DFT results

M06-SX gives Rb on the Ba site (Rb_Ba) in rhombohedral double perovskite Ba2BiTaO6 (1 out of 6) a calculated maximum gap around the Fermi energy of 3.201 eV, a calculated gap between the highest occupied and lowest unoccupied levels of 0.735 eV and a maximum local spin moment of 0.188 μB. Measurements on Ba2BiTaO6 (R-3) find a band gap of 3.2 eV (film, 40 nm, optical absorption).
SCAN+rVV10 predicts that Bi on the Ni site (Bi_Ni) in tetragonal NiAl2O4 (space group I4_1/amd, No. 141) (1 out of 4) (remark: doubtful: it includes the strain energy of another functional's geometry) has a ΔE_sub of 0.92 eV.
HSE06 hybrid DFT predicts that tetragonal Ta5Ru (110) (space group P4/mmm, No. 123) (4.5-Å-thick slab) has a calculated energy band gap of 0.00 eV.
DFT (PBEsol) gives the (010) surface of Nb2WMo3 (space group Cmmm) (13.5 Å film) a calculated energy band gap of 0.00 eV.
DFT (PBEsol) gives rhombohedral Cs4BeP2 (space group R-3m, No. 166) a bulk elastic modulus of 16 GPa.
PBEsol+SOC predicts that cubic Hf3UN4 (space group Pm-3m, No. 221) has a N(E) within ~0.4 eV of E_F of 0.557 states/eV per atom and an energy relative to the composition-weighted average of UN and HfN in their Fm-3m forms of -10.25 meV per atom.
HSE06+D3(BJ) predicts that monoclinic NiF5 (space group C2/c, No. 15) has a maximum local spin moment of 0.362 μB.
r2SCAN meta-GGA predicts that monoclinic TaPd3 (space group P2_1/m, No. 11) has an average volume per atom of 15.2 Å^3/atom. Experiment gives TaPd3 (I4/mmm) a volume of 15.01 Å³/atom (diffraction).
DFT (PBEsol) predicts that a neutral Ti vacancy defect (Vac_Ti) (next to 1 Ir, 4 Rh and 9 Ti) in tetragonal Ti4IrRh (space group P4/mmm, No. 123) (24-atom simulation cell, with respect to the elemental phases) has a defect formation energy of 3.39 eV.
r2SCAN+rVV10 predicts that a neutral native Li interstitial (Li_i) in triclinic Li2TlMnBr6 (space group P-1, No. 2) (calculated in a cell of 30 atoms) has a calculated maximum gap around the Fermi energy of 1.870 eV and a calculated gap between the highest occupied and lowest unoccupied levels of 0.000 eV.
DFT (PBEsol) gives a neutral As vacancy (site 2 of 5) in Ga6Al2P3As5 (space group Pm) (32-atom cell) (remark: doubtful) a cell spin magnetic moment of 0.481 μB and a maximum local spin moment of 0.073 μB.
MACE-MPA-0 (machine-learned potential) predicts that monoclinic Pd2AsSe (space group P2_1/c, No. 14) has a frequency of the lowest Γ-point optical mode (negative values denote imaginary frequencies) of 52.95 cm⁻¹.